Crystal  Space group  Case  experiment  Theory  Remark  Result
Pt5Cu2Al7  Cmmm  -0.8% biaxial strain in the (001) plane  -  PBEsol  -  density of states within about 0.4 eV of the Fermi level 0.242 states/eV per atom; mean in-plane stress, positive in tension -1.533 GPa
CdTe  P4_2/mnm  sheared by +3.38% between the [001] and [110] axes  unstrained CdTe (zincblende, F-43m): hole mass 0.66 m_e (77 K)  GLLB-SC  -  hole mass (harmonic mean over directions) 0.277 m_e
C5FeO5  C2/c  at a pressure of 2 GPa  C5FeO5 (C2/c) at ambient pressure: volume 16.01 Å³/atom (diffraction)  HSE06+D3  -  volume 13.8 Å³/atom
C5H4N2O3S2  P-1  -  -  r²SCAN0  -  calculated band gap 4.10 eV
delafossite LaCuO2  -  under biaxial strain of +1.6% in the (10-10) plane  -  DD-r²SCANH+SOC  -  calculated band gap 4.51 eV
Pt6GaGe  I-42m  -  -  r2SCAN  -  volume 15.1 Å³/atom
RuPdGe2Si2  R-3m  -  -  r2SCAN  -  volume 16.4 Å³/atom
VMo2TaSe8  P3m1  fixed VMo2TaS8 cell  -  r²SCAN+rVV10  -  calculated band gap 0.00 eV
L10 FePt  P4/mmm  -  formation enthalpy -45.9 kJ/mol, or -0.238 eV per atom (give or take 0.02)  PBEsol  -  energy of formation -0.20 eV/atom
Pb4HgS3Se2  I4/mmm  -  -  r2SCAN  doubtful: the gap is so narrow that the bands may be crossed or inverted  calculated band gap 0.03 eV
LiMgBN2  I-4m2  -  -  HSE06  -  calculated smallest direct gap 4.692 eV; hole mass (harmonic mean over directions) 1.097 m_e; shear modulus (Hill average) 27.98 GPa; Young's modulus (Hill average) 75.79 GPa; elastic constant C11 122.8 GPa; elastic constant C12 52.24 GPa
Ca2PdCuP2  P-6m2  -  -  LDA  doubtful: it includes the strain energy of another functional's geometry  energy of formation -1.00 eV/atom